Within optB86b-vdW, triclinic (H₃O)I·H₂O (space group P1, #1) is found to have a calculated band gap Eg of 3.36 eV.

Within r²SCAN, monoclinic NaInCr₂O₈·2H₂O (space group C2/m, #12) is found to have a calculated band gap Eg of 2.95 eV.

Within DD-r2SCANH, LiAlF4 (space group Cmcm) is found to have a calculated band gap Eg of 13.97 eV.

Within HSE06, KNaAu2S4 (space group C2/m) is found to have a calculated band gap Eg of 1.40 eV.

Within HSE06, NaSc(CO3)2 (space group R-3) is found to have a calculated band gap Eg of 5.97 eV.

rock-salt cadmium sulfide (space group Fm3̄m, #225) was studied in an optimally tuned hybrid with spin-orbit coupling, where its calculated band gap Eg equals 1.39 eV. Experimentally, CdS (hexagonal, P63mc) has a band gap of 2.42 eV.

Within GW (G0W0 from r2SCAN), 4H-SnS2 (space group P63mc) is found to have a calculated band gap Eg of 2.38 eV. As measured, it has a band gap of 2.22 eV (4-layer polytype, optical absorption).

Within r²SCAN, tetragonal potassium oxide (space group I4₁/amd, #141) is found to have a calculated band gap Eg of 0.64 eV.

tetragonal CuGa₅S₄ (space group I4̄, #82) was studied in HSE06, where its calculated band gap Eg equals 1.99 eV.

triclinic TmCuW₂O₈ (space group P1̄, #2) was studied in r²SCAN (remark: 4f levels left out), where its calculated band gap Eg equals 1.27 eV.

triclinic Rb₆V₁₁O₂₈ (space group P1, #1) was studied in r2SCAN+U, where its calculated band gap Eg equals 0.63 eV.

Within r2SCAN+rVV10, monoclinic PbCu₂O₂ (space group C2/c, #15) is found to have a calculated band gap Eg of 0.76 eV. Measurements on it find a band gap of 1.7 eV (powder, optical measurement).